{"compound": "Ag3VS3Se", "space_group": "No. 160", "method": "SCAN", "strong-absorption onset (α = 10 μm⁻¹) [eV]": 1.586, "power reflection coefficient at 589 nm [%]": 23.59, "optical constant n at 589 nm": 2.723, "extinction coefficient k at 589 nm": 0.628, "optical constant n at 193 nm": 1.941, "extinction coefficient k at 193 nm": 1.161}
{"compound": "NaLiMg4In2Se8", "space_group": "No. 6", "method": "r2SCAN meta-GGA", "strong-absorption onset (α = 10 μm⁻¹) [eV]": 3.126, "power reflection coefficient at 589 nm [%]": 17.49, "optical constant n at 589 nm": 2.433, "extinction coefficient k at 589 nm": 0.095, "optical constant n at 193 nm": 2.230, "extinction coefficient k at 193 nm": 1.636}
{"compound": "ZnV2O6", "space_group": "No. 5", "method": "HSE06 hybrid DFT", "strong-absorption onset (α = 10 μm⁻¹) [eV]": 4.376, "power reflection coefficient at 589 nm [%]": 14.58, "optical constant n at 589 nm": 2.235, "extinction coefficient k at 589 nm": 0.000, "optical constant n at 193 nm": 2.613, "extinction coefficient k at 193 nm": 1.405}
{"compound": "monteponite (CdO)", "method": "r2SCAN meta-GGA", "strong-absorption onset (α = 10 μm⁻¹) [eV]": 2.268, "power reflection coefficient at 589 nm [%]": 19.82, "optical constant n at 589 nm": 2.532, "extinction coefficient k at 589 nm": 0.396, "extinction coefficient k at 193 nm": 0.678, "measured": "refractive index 2.49 (at 671 nm, lithium light)"}